First-principles data

At the hybrid DFT (HSE06) level, ZrIn2Ga [I4/mmm] (at 0.5 GPa) shows a min. optical phonon freq. at Γ (imag. as negative) of 89.54 1/cm. At the BLYP level, cubic indium(II) telluride [Fm-3m] (-3% uniaxial deformation along [111]) shows a density of states N(E) averaged over approximately E_F ± 0.2 eV of 0.605 states/eV per atom, an average electron speed at the Fermi level of 7.717 10⁵ m/s, an energy difference ΔE with respect to the unstrained lattice of 3.665 meV per atom and a σ (uniaxial, tension positive) of -1.111 GPa. At the DFT (r2SCAN) level, monoclinic dialuminum triselenide [Cc] (+1% biaxial strain parallel to (001)) (remark: without LO-TO splitting) shows a highest optical phonon frequency at Γ of 422 1/cm. At the HSE06+D3 level, monoclinic GeSe2O8 [C2/m] (remark: doubtful: it relaxed to a cell whose proportions differ from the given one's by over 8%) shows a highest phonon frequency at q = 0 for the cell used in the calculation of 1044 1/cm. At the SCAN+rVV10 level, tetragonal MgIn2SnAs4 [I-42m] shows a formation energy per atom of -0.3 eV/atom. At the hybrid DFT (HSE06) level, rhombohedral YAgOS [R-3m] shows an average volume per atom of 17 Å3/atom. According to AM05, trigonal Ti3Al3Si2C4 [P-3m1] has a formation energy per atom of -0.3 eV/atom. According to r2SCAN+rVV10, MgLaNi4 [F-43m] has a formation energy per atom of -0.2 eV/atom. According to PET-OMat-S (machine-learned potential), tetragonal SrCaIr2Si2 [P4mm] has an average volume per atom of 22 Å3/atom. At the DFT (r2SCAN) level, trigonal VAlC2 [P3m1] shows a theoretical density of 3.885 g/cm³, a nearest-neighbor distance averaged over all atoms of 1.952 Å, a length of lattice vector a of 3.428 Å, a cell parameter along the c axis of 4.280 Å and a ⟨d_NN⟩ (V site, 4-fold coordination) of 1.971 Å. According to r2SCANh, tetragonal PbSn4SeTe4 [I4mm] has an average volume per atom of 32 Å3/atom. At the MVS level, hexagonal MnFe3 [P63/mmc] shows a density of states N(E) averaged over approximately E_F ± 0.2 eV of 0.798 states/eV per atom, a spin polarization near the Fermi level of -64.96 % and a largest single-site spin moment (m_max) of 3.764 μB. At the hybrid DFT (HSE06) level, MgLu3O [Pm-3m] shows a ν_H of 0.221, a polycrystalline longitudinal sound velocity of 4.021 km s⁻¹, an isotropic aggregate V_S of 2.406 km s⁻¹ and a Debye temperature from elastic constants of 287.2 K. According to PET-OMAD-S (machine-learned potential), trigonal Zn6S3SeTe2 [P3m1] has a single-crystal elastic constant C44 of 23.95 GPa, a ν_H of 0.306, a polycrystalline longitudinal sound velocity of 4.411 km s⁻¹, an isotropic aggregate V_S of 2.332 km s⁻¹ and a Debye temperature from elastic constants of 274.7 K. According to hybrid DFT (HSE06), cubic RbKNaAs [F-43m] has an average volume per atom of 30 Å3/atom. At the hybrid DFT (HSE06) level, cubic ScZrRuFe [F-43m] (-1.5% biaxial strain parallel to (001)) (remark: without LO-TO splitting) shows a highest optical phonon frequency at Γ of 289 1/cm. According to DFT (r2SCAN), orthorhombic RuCuAl6 [Cmmm] has a density of states N(E) averaged over approximately E_F ± 0.2 eV of 0.364 states/eV per atom. At the DFT (PBEsol) level, Zr4LiZn3 [P4/mmm] shows a room-temperature resistivity of 69 uOhm cm. According to HSE03, monoclinic Hf2TiZrN4 [P2/m] has a calculated bandgap of 0.0 eV. According to DFT (r2SCAN), tetragonal GaAl2As3 [I-4m2] (+2% uniaxial deformation along [001]) has an average volume per atom of 23 Å3/atom. According to PET-MAD-S 1.6 (machine-learned potential), hexagonal LaAuSn [P63mc] has a min. optical phonon freq. at Γ (imag. as negative) of 43.95 1/cm. According to DFT (PBEsol), hexagonal TiNi2Ge [P63/mmc] has a min. optical phonon freq. at Γ (imag. as negative) of 100.7 1/cm, an ab-plane electron-phonon resistivity at 300 K of 28.30 uOhm cm, a ρ_ph(300 K) along c of 91.65 uOhm cm, an electron-phonon interaction constant lambda of 0.386 and an electronic mean free path at T = 300 K of 5.518 nm. At the BEEF-vdW level, triclinic HfZrTiTe3S3 [P1] shows a density of states N(E) averaged over approximately E_F ± 0.4 eV of 0.319 states/eV per atom and a HfZrTiS6–HfZrTiTe6 mixing energy (P312 endmembers as reference) of 9.664 meV per atom. According to hybrid DFT (HSE06), IrPd3 [I4/mmm] (remark: doubtful: it includes the strain energy of another functional's geometry) has a formation energy per atom of 0.2 eV/atom. Measurements on BaTeO3 (P21/m) find an optical gap of 3.8 eV (from a Tauc plot for direct transitions, at an unstated temperature, by diffuse reflectance, on a powder). According to HISS, monoclinic barium tellurite [P21/m] has a calculated bandgap of 4.3 eV. According to DFT (PBEsol), orthorhombic silver sesquioxide [Fdd2] (-3% biaxial strain parallel to (100)) has a min. optical phonon freq. at Γ (imag. as negative) of 105.0 1/cm. At the hybrid DFT (HSE06) level, monoclinic GaAlAs2Sb4 [Cm] shows a density of states N(E) averaged over approximately E_F ± 0.2 eV of 0.165 states/eV per atom. According to WC, tetragonal ScAl2N3 [I-4m2] (-1% uniaxial deformation along [001]) has a calculated direct gap E_g,dir of 2.350 eV. At the r2SCAN+rVV10 level, orthorhombic Sn8SSe6Te [Cmmm] (remark: doubtful: it includes the strain energy of another functional's geometry) shows a formation energy per atom of -0.4 eV/atom. At the hybrid DFT (HSE06) level, hexagonal Ti2RhPtPb2 [P-6m2] shows a density of states N(E) averaged over approximately E_F ± 0.2 eV of 0.334 states/eV per atom. According to DFT (PBEsol), HfTaSi2CGe3 [Cm] has an average volume per atom of 18 Å3/atom. At the DFT (PBEsol) level, Pb4GeTe5 [Immm] shows a formation energy per atom of -0.3 eV/atom.